First-principles data

Q: What does GGA-PBE give for antifluorite Rh₂P?
A: The DOS within ~0.4 eV of EF is 0.355 states/eV per atom.

Q: What does r²SCAN give for the (100) surface of LaIrSi3 (I4mm) (4.3 Å film)?
A: The work function Φ is 4.2 eV.

Task: estimate the vdW-DF2 result for a (101̄0)-oriented surface of trigonal Na₃Cl₂I (No. 164) (11.0-Å-thick slab).
Answer: ionisation energy 5.8 eV

Task: estimate the GGA-PBE result for cubic Li₄ICl₃ (No. 221).
Answer: ΔEf -1.6 eV atom⁻¹

Task: estimate the DFT-LDA result for a (11-20) film of Al2CTe (about 7 Å thick (on the ordered crystal's own axes), with S for the outermost Te).
Answer: ionisation energy 5.1 eV

Q: What does DFT-LDA give for monoclinic Se (No. 5)?
A: The cell volume per atom is 23 A^3/atom.
Experimentally, Se (P21/c) has a volume of 30.13 Å³/atom (diffraction).

Q: What does SevenNet-l3i5 (machine-learned potential) give for a (112̄0)-oriented surface of hexagonal CoCu (No. 187) (7.4-Å-thick slab)?
A: The surface energy per unit area is 1.9 J/m².

Task: estimate the GGA-PBEsol result for rocksalt YSe (No. 225).
Answer: lattice constant a 5.691 angstrom, mass density 6.051 g/cm^3, ⟨dNN⟩ 2.845 angstrom and shortest interatomic distance d_min 2.845 angstrom
When it is measured, a = 5.711 Å (NaCl type, 298 K).

Task: estimate the PET-OMat-S (machine-learned potential) result for hexagonal Ca₃SSe₂ (No. 187).
Answer: cell volume per atom 26 A^3/atom

Q: What does HSE06@PBE give for a (112̄0)-oriented surface of rhombohedral ZnSiN₂ (No. 160) (4.5-Å-thick slab)?
A: The calculated bandgap energy is 2.4 eV.

Task: estimate the PBE+D3(BJ) result for an atomically thin sheet of trigonal ZrS₂ (No. 164) (5-layer-thick film).
Answer: ionisation energy 6.2 eV
In the lab, ZrS2 (P-3m1) shows an ionisation energy of 6.9 eV (single crystal, (001) face, photoemission threshold).

Q: What does PET-OMat-S (machine-learned potential) give for In5GaP3As3 (P31m)?
A: The cell volume per atom is 27 A^3/atom.

Task: estimate the LAK result for a (112̄0)-oriented surface of rhombohedral Mg₂CdZnS₄ (No. 166) (3.7-Å-thick slab) (remark: doubtful: it includes the strain energy of another functional's geometry).
Answer: surface energy per unit area 0.3 J/m²

Task: estimate the GGA-PBE result for monoclinic Mg₃ZnS₄ (No. 8).
Answer: cell volume per atom 22 A^3/atom

Q: What does GGA-PBEsol give for a (11-20) film of TiS (about 11 Å thick, with Se for the outermost S)?
A: The work function Φ is 3.8 eV.

Task: estimate the PBEsol+D3(BJ) result for orthorhombic SnGeO₄ (No. 65).
Answer: calculated width of the largest electronic gap close to EF 0.697 eV and calculated E_LUMO − E_HOMO 0.697 eV

Task: estimate the GGA-PBEsol result for a (0 0 1)-oriented surface of beta-Ga₂O₃ (No. 12) (16.9-Å-thick slab).
Answer: surface energy per unit area 1.2 J/m²

Q: What does r²SCAN give for O substituting for N (O_N) (next to 1 Hf and 5 Zr) in tetragonal HfZr₃CN₃ (No. 107) (x_O = 8.33%)?
A: The DOS within ~0.4 eV of EF is 0.252 states/eV per atom.

Task: estimate the PBE+D3(BJ) result for an atomically thin sheet of rhombohedral WSSe (No. 160) (2-layer-thick film).
Answer: cleavage energy 0.6 J/m²

Q: What does GGA-PBEsol give for a (0 1 0)-oriented surface of orthorhombic LiSr₂Ge₃ (No. 58) (5.9-Å-thick slab)?
A: The surface energy per unit area is 0.4 J/m².

Q: What does GGA-PBE give for a neutral Al-site vacancy (V_Al) (site 2 of 5) in monoclinic GaAl₅N₆ (No. 8) (36-atom simulation cell, with respect to the elemental phases)?
A: The E_form is 9.1 eV.

Q: What does rSCAN give for NiAg3 (Pm-3m) (remark: doubtful: it includes the strain energy of another functional's geometry)?
A: The ΔH_mix from the Fm3̄m end members Ni and Ag is 213.3 meV per atom.

Q: What does GGA-PBEsol give for a (0001)-oriented surface of layered hexagonal AlN (No. 194) (12.6-Å-thick slab)?
A: The electron affinity χ is 1.9 eV.
Measurements on AlN (wurtzite, P63mc) find an electron affinity of 1.9 eV (298 K).

Task: estimate the LDA (VWN) result for the (001) surface of rock-salt YBi (Fm-3m) (19.0 Å film).
Answer: DOS within ~0.2 eV of EF 0.131 states/eV per atom